Task: estimate the RPBE result for the (001) facet of LaCoGe3 (space group I4mm).
Answer: dissociative chemisorption energy of H2 with fragments on neighbouring sites at the RPBE level 0.65 eV

Q: What does PBEsol give for ZrO2: monoclinic ZrO2 with 2 Al and 1 Cl added, and 2 Zr removed, in charge state −1, structure fc7af0?
A: The ΔE vs. initial structure is 0.32 eV.

Task: estimate the r2SCAN result for CoNiAl2 (space group Fm-3m).
Answer: mean energy for a set of vacant lattice sites 1.22 eV

Task: estimate the PBE result for tetragonal YC2 (space group I4/mmm).
Answer: mean atomic volume 14.0 Å³/atom
In experiments on it, the volume is 13.95 Å³/atom (diffraction).